## tellurium-I, As substitutional (As$_\text{Te}$), 1 in 27
r2SCAN results
remark: doubtful: it includes the strain energy of another functional's geometry
substitution energy E$_{sub}$: 0.39 eV

## FeCo2Ni in P4/mmm
PET-OMat-S (machine-learned potential) results
B$_0$: 174 GPa

## TaMo3S4Se4 in P3m1, neutral Mo-on-Se antisite (site 2 of 4), 36-atom cell, from the pure elements
PET-OMat-S (machine-learned potential) results
remark: doubtful: it includes the strain energy of another functional's geometry
formation energy: 4.20 eV

## silver(I) chloride (AgCl), (001) surface slab, about 11 Å thick, with Na for the outermost Ag
PBE+D3 results
CBM depth below vacuum: 3.02 eV

## MoWGeSi$_3$ in P4mm, neutral Si-on-Ge antisite defect (Si$_\text{Ge}$), 24-atom cell
PBE results
DOS within ~0.4 eV of E$_F$: 0.142 states/eV per atom

## Mg2Ga3AlO8 in Cm, neutral Ga vacancy (4-fold site), 28-atom cell, from the pure elements
PBE results
formation energy: 8.46 eV

## HfSSe in C2/m, two-dimensional (2D) nanosheet, 3 layers
SevenNet-l3i5+D3(BJ) (machine-learned potential) results
cleaving energy: 0.42 J m-2

## NiRu(100) surface in C2/m, 4.2 Å film
PBEsol results
remark: doubtful: it includes the strain energy of another functional's geometry
surface energy per unit area: 2.69 J m-2

## elemental bismuth-I
PBE+D3(BJ) results
remark: doubtful
DOS within ~0.2 eV of E$_F$: 0.077 states/eV per atom

## GaAl$_3$O$_6$ in R$\bar{3}$
AM05 results
remark: doubtful: it includes the strain energy of another functional's geometry
enthalpy of formation: -2.69 eV per atom

## CuPt-ordered InGaAs2 in R3m, neutral In interstitial, 28-atom cell, from the pure elements
PBE results
remark: doubtful: it includes the strain energy of another functional's geometry
formation energy: 3.33 eV

## Heusler AlRu$_2$Ti(110) surface in Fm$\bar{3}$m, 17.0 Å film
PBEsol results
work function Φ: 4.71 eV

## 4H-cadmium(II) iodide in P6$_3$mc, Se substitutional on I (Se$_\text{I}$) (site 1 of 2), 1 in 16
HSE06 results
theoretical largest spacing between adjacent energy levels near the Fermi level: 2.594 eV
theoretical electronic gap between occupied and empty levels: 0.000 eV
largest on-site spin moment: 0.335 μB
experiment: undoped CdI2 (P63mc): band gap = 3.47 eV (an indirect gap, at an unstated temperature, from the absorption edge)

## KCsBr$_2$ in R$\bar{3}$m
PW91 results
remark: doubtful: it includes the strain energy of another functional's geometry
enthalpy of formation: -1.88 eV per atom

## hexagonal lutetium(III) oxide(0001) surface, 11.4 Å film
r2SCAN results
VBM depth below vacuum: 6.73 eV

## B20 nickel monosilicide(001) surface in P2$_1$3, 9.0 Å film
PBE results
surface energy per unit area: 0.82 J m-2

## AlMn$_2$Ta in Fm$\bar{3}$m
PBEsol results
cell length a: 5.938 Å
density: 10.08 g/cm3
average nearest-neighbor distance: 2.571 Å
minimum interatomic distance: 2.571 Å

## Pt2TiAl6 in C2/m, Cd substituting for Al (4-fold site), 1 in 24
PET-MAD-S 1.6 (machine-learned potential) results
substitution energy E$_{sub}$: 1.57 eV

## L12 MnNi3 in Pm-3m, neutral Ni vacancy, 32-atom cell, Ni-rich
MACE-MPA-0 (machine-learned potential) results
formation energy: 1.70 eV

## MgK$_2$H$_2$F$_2$(001) surface in I4/mmm, 6.6 Å film
PBE results
theoretical minimum direct band gap: 3.743 eV

## Co$_2$SrAs$_2$(101) surface in I4/mmm, 3.8 Å film
PBE results
surface energy per unit area: 0.89 J m-2

## MgSrSe$_2$ in R$\bar{3}$m, neutral Li interstitial defect (Li$_\text{i}$), under -1.5% of biaxial strain in the (0001) plane ({111} on the underlying cubic axes), 28-atom cell, from the pure elements
PBEsol results
remark: doubtful
formation energy: 0.71 eV

## α-niobium subcarbide(100) surface in Pnma, 5.4 Å film
PBEsol results
work function Φ: 3.45 eV

## tetragonal yttrium dicarbide(100) surface, 5.4 Å film
r2SCAN results
surface energy per unit area: 1.37 J m-2